Calculated properties

Formula; Space group; System; Functional; Remark; Formation energy per atom [eV/atom]; observed
L21 TiCo2Sn; -; -; DFT (PBE); doubtful; -0.38; formation enthalpy -154 kJ/mol (powder, 298 K, high-temperature direct synthesis calorimetry)
Ta3NbC4; C2/m; -; DFT (r2SCAN); -; -0.72; -
RuGe; Pm-3m; -; DFT (PBE); -; -0.23; -
SrCaTa2O6; P4/mmm; -; vdW-DF-cx; -; -3.10; -
NbW2TaSi5; Cm; -; DFT (r2SCAN); -; -0.23; -
Ba2LaNbSe6; C2/m; -; SevenNet-l3i5 (machine-learned potential); -; -1.54; -
Ti4InAl3; Cmmm; -; DFT (r2SCAN); -; -0.39; -
CdSnO2; P4mm; -; DFT (PBE); doubtful: it includes the strain energy of another functional's geometry; -0.96; -
LuNiP; F-43m; -; DFT (PBE); -; -0.95; -
Hg2AsBr; R-3m; -; PBE+D3(BJ); -; -0.11; -
Al5P3As2; I-4m2; -; DFT-LDA; -; -0.58; -
α-SnSe; Pnma; -; DFT-LDA; -; -0.48; formation enthalpy -88.7 kJ/mol (298.15 K)
HfZrAlN3; P3m1; -; DFT-LDA; -; -1.92; -
Mg2AuCd; Fm-3m; -; SCAN; -; -0.49; -
SnGeS4; -; sheet; SCAN; doubtful: it includes the strain energy of another functional's geometry; -0.31; -
ZnHgSSe; R3m; -; DFT-LDA; -; -0.47; -
PbCd5S3Se3; Cm; -; PET-MAD-S 1.6+D3(BJ) (machine-learned potential); -; -0.73; -
ZnCl2; -; sheet; MACE-MPA-0+D3(BJ) (machine-learned potential); -; -1.22; -
TaPI; P-6m2; P-6m2 ordering, 5% unlike pairs; PET-MAD-S 1.6 (machine-learned potential); doubtful: it includes the strain energy of another functional's geometry; -0.27; -
NbTi3O8; P2/m; -; DFT (PBEsol); -; -3.01; -
Sc2InGaO6; P-6m2; -; DFT (r2SCAN); doubtful: it includes the strain energy of another functional's geometry; -2.84; -
Li2SbOF5; P31; -; DFT-LDA; doubtful: it includes the strain energy of another functional's geometry; -2.61; -
Sc2InAlO6; R3; -; DFT (PBE); -; -2.85; -
MnSnO2Br2; Pmm2; -; rev-vdW-DF2; -; -1.29; -
In4TeSeS2; P3m1; -; r2SCAN+D3(BJ)+SOC; -; -0.63; -
LiNbO3; Pm-3m; -; SevenNet-l3i5 (machine-learned potential); -; -2.31; LiNbO3 (rhombohedral, R3c): formation enthalpy -1342 kJ/mol (powder, 298 K, oxide melt solution calorimetry with thermochemical cycle)
ε-TaN; P-62m; -; PW91; -; -1.45; TaN (phase not stated): formation enthalpy -1.26 eV/atom (298 K)
K2MnF5; C2/m; -; PBE+U; -; -2.98; -
CsSnClI2; Pmmm; -; PET-OMAD-S (machine-learned potential); -; -1.18; -
InB3Al2N6; Cm; -; DFT-LDA; doubtful: it includes the strain energy of another functional's geometry; -0.98; -
PtAg3; Cmmm; -; revPBE; -; 0.01; -
SrTi3O6; P4/mmm; -; DFT (r2SCAN); doubtful: it includes the strain energy of another functional's geometry; -3.05; -